First-principles data

According to DFT-PBE, KSn2Cl5 (I4/mcm, no. 140) (under 2 GPa) has a (V − V_0)/V_0 of -11.63 %. At the DFT-PBE level, Ni3Au2CuSn6 (P-3m1) shows a V/N of 19.6 Å³ per atom. At the PBE+D3(BJ) level, InVO2Se2 (P-6m2, no. 187) (remark: doubtful) shows a DOS within ~0.2 eV of E_F of 0.445 states/eV per atom. According to MACE-MPA-0 (machine-learned potential), MoOs2Al (Fm-3m, no. 225) has an E_f of -0.14 eV atom⁻¹. At the vdW-DF-cx level, Hf5TiN6 (P2/m, no. 10) shows a calculated energy gap of 0.00 eV. At the MACE-MPA-0 (machine-learned potential) level, GaAlBP3 (C2221, no. 20) shows a Voigt–Reuss–Hill shear modulus of 44.29 GPa, a Hill-averaged Young's modulus of 113.8 GPa, a Hill-averaged Poisson ratio of 0.285, a Vickers hardness (empirical model) of 6.688 GPa, a polycrystalline P-wave velocity of 6.806 km s⁻¹ and a transverse sound velocity v_t of the polycrystalline aggregate of 3.731 km s⁻¹. In experiments on NaH (Fm-3m), the volume is 14.53 Å³/atom (diffraction). According to DFT-PBE, NaH (Fm-3m, no. 225) has a V/N of 14.1 Å³ per atom. According to DFT-PBE, ordered Sc0.5Al0.5N (P4/mmm, no. 123) (under 3 GPa) (remark: doubtful) has a mean clamped-ion dielectric constant of 9.381. According to DFT-PBEsol, ordered Cr2S1.5Se1.5 (R3, no. 146) (remark: doubtful: the gap is so narrow that the bands may be inverted) has a hole eff. mass (directional harmonic avg.) of 0.382 m0. At the DFT-PBEsol level, NaAg2Br2I (P3m1) (+3% biaxial strain in the (11-20) plane, other dimensions held) shows a mean NN distance of 2.908 angstrom, a min. Na–1NN distance of 2.968 angstrom and a longest Na–X distance (X = first-shell neighbor) of 3.327 angstrom. At the DFT (r2SCAN) level, V4HCl (P-1) shows a DOS within ~0.2 eV of E_F of 0.659 states/eV per atom. According to SCAN, ordered Ba0.5Ca0.5NbO3 (P4mm, no. 99) has a DOS within ~0.2 eV of E_F of 0.254 states/eV per atom. According to DFT-PBEsol, ordered Zr0.5Ti0.5Si0.5Ge0.5 (Pm, no. 6) has an E_f of -0.83 eV atom⁻¹. According to DFT-PBE, Nb3TaCN3 (Pmm2, no. 25) has an E_f of -0.90 eV atom⁻¹. According to DFT (r2SCAN), ordered K0.5Na0.5MnF3 (P21/m, no. 11) has a magnetic moment of 0.00 μ_B/atom. According to mBJ, Ag2ZnO2 (P21/c, no. 14) has an average electron effective mass of 0.33 m0. According to PET-MAD-S 1.6 (machine-learned potential), YSc2GaN4 (P4/mmm, no. 123) (under biaxial strain of +1.5% in the (001) plane) has a strain energy of 5.122 meV per atom and an average in-plane normal stress (+ tensile, − compressive) of 4.427 GPa. At the DFT-PBE level, MnFe2Ge (Fm-3m, no. 225) (remark: not the ground state) shows a lowest optical-branch frequency at the BZ center (negative for an imaginary mode) of 222.2 cm-1. According to PBE+D3(BJ), AlB7N8 (Cm, no. 8) (under 2 GPa) has a unit cell dimension a of 13.22 angstrom, a lattice constant b of 2.562 angstrom, a lattice constant c of 8.919 angstrom, a calculated density of 2.508 g cm⁻³, a mean NN distance of 1.459 angstrom and a min. N–1NN distance of 1.382 angstrom. As measured, GeSe (orthorhombic, Pnma) has a band gap of 1.1 eV (indirect). According to DFT-PBEsol, rhombohedral GeSe (R3m) has a calculated energy gap of 0.27 eV. According to DFT-PBE, BaCl2 (P-62m, no. 189) has a calculated energy gap of 4.59 eV. Experimentally, TiO2 (anatase, I41/amd) has a hole mass of 0.8 m_e. At the AM05 level, TiO2 (P3121) (remark: doubtful) shows a hole eff. mass (directional harmonic avg.) of 1.663 m0. According to PET-OMat-S (machine-learned potential), ordered InP0.75As0.25 (Amm2, no. 38) has an E_f of -0.23 eV atom⁻¹. According to PET-OMAD-S (machine-learned potential), ScCu3Se3 (R-3, no. 148) (under biaxial strain of +1.5% in the (0001) plane) has a V/N of 18.2 Å³ per atom.